DFT results

Task: estimate the PBE result for GaAl2PAs2 (space group P3m1).
Answer: calculated minimum vertical band gap 1.442 eV

Task: estimate the SevenNet-l3i5+D3(BJ) (machine-learned potential) result for SnCs2Br2I4 (space group I4/mmm, tetragonal).
Answer: V/N 41 Å³ per atom

Task: estimate the MACE-MPA-0 (machine-learned potential) result for the (100) surface of PdPtTi2Si2 (space group Pmn2_1, orthorhombic) (5.7 Å film).
Answer: surface energy σ 2.1 J m⁻²

Q: What does PBEsol give for bismuth at the antimony position (4-fold site) in B2AlAsSb2 (space group P3m1, trigonal) (1 in 8)?
A: The calculated largest spacing between adjacent energy levels near the Fermi level is 0.469 eV and the calculated E_LUMO − E_HOMO is 0.469 eV.

Q: What does MACE-MPA-0 (machine-learned potential) give for stishovite (silicon dioxide)?
A: The V/N is 8 Å³ per atom.
Experiment gives SiO2 (P42/mnm) a volume of 7.75 Å³/atom (diffraction).

Q: What does PBEsol give for the (100) surface of Al5Cu (space group Cmmm, orthorhombic) (5.9 Å film)?
A: The surface energy σ is 1.2 J m⁻².

Q: What does r2SCAN give for C40 niobium disilicide (space group P6_422, hexagonal)?
A: The average DOS within approximately ±0.4 eV of the Fermi level is 0.304 states/eV per atom.

Q: What does LDA give for BiCdS2Cl (space group Pnma, orthorhombic)?
A: The V/N is 23 Å³ per atom.
In experiments on it, the volume is 23.76 Å³/atom (293 K, diffraction).

Q: What does GW (G₀W₀@PBE) give for GaAlAs2 (space group Pmc21)?
A: The calculated band gap is 1.7 eV.

Q: What does PBEsol give for the (11-20) surface of ZnCdMgO3 (space group P3m1, trigonal) (10.0 Å film)?
A: The calculated band gap is 1.1 eV.

Q: What does r2SCAN+rVV10 give for the (0001) surface of ilmenite-type LN (14.2 Å film)?
A: The ionization potential is 7.0 eV.

Q: What does AM05 give for TiVCN (space group R3m, rhombohedral)?
A: The average DOS within approximately ±0.4 eV of the Fermi level is 0.423 states/eV per atom.

Q: What does AM05 give for antimony at the titanium position in Li4TiO4 (lithium orthotitanate) (space group Cmcm, orthorhombic) (1 in 4)?
A: The M_tot per cell is 1 Bohr magnetons and the largest atomic spin magnetic moment is 0.252 Bohr magnetons.

Task: estimate the PET-OMat-S (machine-learned potential) result for the (001) surface of NiCoGeSi (space group P2_1/m, monoclinic) (11.7 Å film).
Answer: surface energy σ 1.4 J m⁻²

Q: What does AM05 give for a neutral arsenic vacancy defect (site 5 of 5) in ordered Ga0.8Al0.2As (space group Cm, monoclinic) (30-atom cell, from the pure elements) (remark: doubtful: it includes the strain energy of another functional's geometry)?
A: The formation enthalpy is 3.7 eV.

Q: What does HSE06 give for the (11-20) surface of ordered Sn0.5Ge0.5S0.5Te0.5 (space group R3m, rhombohedral) (6.2 Å film)?
A: The calculated minimum vertical band gap is 0.789 eV.

Q: What does r2SCAN give for N substituting for O (next to 2 Si and 1 Ti) in TiGeSi2O8 (space group Immm) (1 in 24) (remark: doubtful)?
A: The largest atomic spin magnetic moment is 0.591 Bohr magnetons.

Task: estimate the RPBE result for a neutral selenium-on-molybdenum antisite defect (site 4 of 4) in ordered MoS1.25Se0.75 (space group P3m1, trigonal) (36-atom cell, from the pure elements) (remark: doubtful: it includes the strain energy of another functional's geometry).
Answer: formation enthalpy 6.4 eV

Q: What does LDA give for the (311) surface of Mn (manganese metal) (space group Fm-3m, cubic) (13.6 Å film) (remark: doubtful)?
A: The electron work function is 4.7 eV.
When Mn (bcc) is measured, the work function is 4.1 eV.

Q: What does PBEsol give for InAlCdO4 (space group Imma, orthorhombic) (remark: doubtful: it includes the strain energy of another functional's geometry)?
A: The ΔH_mix relative to CdIn2O4 (Fd-3m) and CdAl2O4 (Fd-3m) is 30.14 meV per atom.

Task: estimate the r2SCAN result for TaHfSi4 (space group P2_1/m, monoclinic) (remark: doubtful: it includes the strain energy of another functional's geometry).
Answer: formation energy -0.4 eV/atom

Q: What does PBEsol give for the (100) surface of TaNbSb2 (space group Imm2) (9.2 Å film)?
A: The mean distance to the closest neighbouring atom is 2.757 angstrom, the z_max − z_min of the slab's atomic positions is 7.819 angstrom and the minimum distance between any two atoms is 2.599 angstrom.

Task: estimate the PET-OMat-S+D3(BJ) (machine-learned potential) result for a neutral silicon-on-tin antisite defect (site 2 of 3) in ordered Sn1.5Ge0.5SiN4 (space group Pm, monoclinic) (28-atom cell, from the pure elements).
Answer: formation enthalpy -2.7 eV

Task: estimate the PBEsol result for a neutral nitrogen vacancy defect (site 7 of 8) in ordered Si0.5Ge2.5N4 (space group Pm, monoclinic) (28-atom cell).
Answer: average outward displacement of the defect's nearest neighbors 0.145 angstrom and max. displacement of host atoms 0.827 angstrom